In2BiSbS4 (P2/m) | HSE06 hybrid DFT | formation energy from the elements -0.3 eV atom⁻¹
PbZr₂GeS₆Se₂ (Cm, monoclinic) | rVV10 | lowest zone-centre optic mode frequency (negative when imaginary) 25.77 cm⁻¹
Cd3Zr (P4/mmm) | DFT (PBEsol) | formation energy from the elements -0.1 eV atom⁻¹
AgTi₃ (P4/mmm, tetragonal) | HSE06 hybrid DFT | electronic density of states near the Fermi level (within about 0.2 eV) 0.641 states/eV per atom | mean Fermi speed 2.732 10⁵ m/s
TlRb₂KCl₆ (R-3, rhombohedral) | HSE06 hybrid DFT | formation energy from the elements -1.6 eV atom⁻¹
Li₂PtO₃ (lithium platinate) (C2/m, monoclinic), under 10 GPa | r2SCAN meta-GGA | lowest zone-centre optic mode frequency (negative when imaginary) 165.0 cm⁻¹ | mean clamped-ion dielectric constant 5.089 | orientationally averaged refractive index in the long-wavelength limit 2.256
InSbTeSSe (Pm, monoclinic) | PET-OMat-S+D3(BJ) (machine-learned potential) (remark: doubtful: the cell and its end members may not have kept one structure) | ΔE_mix vs. P21/m InSbS₂Se and P21/m InSbTe₂Se 59.73 meV per atom
ZnO2 (Pa-3), -4.5% biaxial strain in the (001) plane, other dimensions held | SCAN | theoretical bandgap energy 2.9 eV [observed: ZnO2 (Pa-3): band gap 4.5 eV (nanostructure, optical measurement)]
SrN₆ (Fddd, orthorhombic) | HSE06 hybrid DFT | lattice parameter along the a axis 6.118 Å | lattice parameter b 11.58 Å | c 12.03 Å | crystal density 2.675 g/cm3 | average nearest-neighbor distance 1.384 Å [observed: a = 6.12, b = 11.546, c = 11.826 Å (single crystal, single-crystal X-ray diffraction, on the paper's own axes), density 2.73 g/cm³]
BaMgAg2Al2 (P-3m1) | r2SCAN meta-GGA | formation energy from the elements -0.2 eV atom⁻¹
TeSe₃O₁₂ (P2, monoclinic) | CHGNet 0.3.0 (machine-learned potential) | V/N 12 Å^3/atom
TiMgK₂Te₄ (I-42m, tetragonal) | DFT (PBEsol) | bulk modulus B_0 20 GPa
γ''-NbNi3 (I4/mmm), +2% uniaxial strain along [001] | DFT (PBEsol) (remark: without LO-TO splitting) | maximum zone-center phonon frequency (no LO-TO splitting) 248 cm⁻¹
NiCaBN (P4/nmm, tetragonal) | r2SCAN meta-GGA | formation energy from the elements -1.0 eV atom⁻¹
ZnMgSi₂As₄ (I-4, tetragonal) | DFT (PBEsol) | V/N 22 Å^3/atom
Cd2La2Sb2N (I4/mmm) | HSE06 hybrid DFT | elastic modulus C33 121.8 GPa | elastic modulus C44 23.85 GPa | Poisson's ratio (Voigt–Reuss–Hill average) 0.272 | longitudinal acoustic velocity (polycrystalline average) 3.776 km/s | transverse acoustic velocity v_T in polycrystalline form 2.112 km/s | θ_D from the mean sound velocity 237.2 K
Cd₆S₂Se₃Te (P3m1, trigonal) | PET-OMat-S (machine-learned potential) | V/N 30 Å^3/atom
2H-TaS2 (P63/mmc) | rev-vdW-DF2 | V/N 19 Å^3/atom [observed: volume 19.18 Å³/atom (diffraction)]
Pt₃Pd₃La₄Sr₂ (I4/mmm, tetragonal) | HSE06 hybrid DFT (remark: doubtful: it includes the strain energy of another functional's geometry) | formation energy from the elements -1.0 eV atom⁻¹
MgZrIrCo (F-43m), +3% biaxial strain in the (110) plane | r2SCAN meta-GGA | electronic density of states near the Fermi level (within about 0.2 eV) 0.300 states/eV per atom | mean Fermi speed 3.306 10⁵ m/s | ΔE vs. the undeformed cell 24.71 meV per atom | ⟨σ_∥⟩ (tension positive) 7.847 GPa
Ta₂Hf₂C₃ (I4/mmm, tetragonal) | r2SCAN+SOC | V/N 13 Å^3/atom
ScGe₂SbSe₅ (P3m1, trigonal) | rVV10 | electronic density of states near the Fermi level (within about 0.2 eV) 0.206 states/eV per atom
AlSiCN (P3m1, trigonal), -2.4% equibiaxial strain in (0001) | r2SCAN meta-GGA | ΔE vs. the undeformed cell 22.09 meV per atom | ⟨σ_∥⟩ (tension positive) -14.81 GPa
HfY₂As₃ (P-3m1, trigonal) | r2SCAN meta-GGA | electronic density of states near the Fermi level (within about 0.2 eV) 0.263 states/eV per atom | isotropically averaged Drude plasma energy 3.871 eV | unscreened plasma energy in the basal plane 4.280 eV | c-axis Drude plasma frequency 2.886 eV | mean ρ_0 × λ over crystal directions 24.60 10⁻¹⁶ Ω m² | basal-plane ρλ 20.12 10⁻¹⁶ Ω m²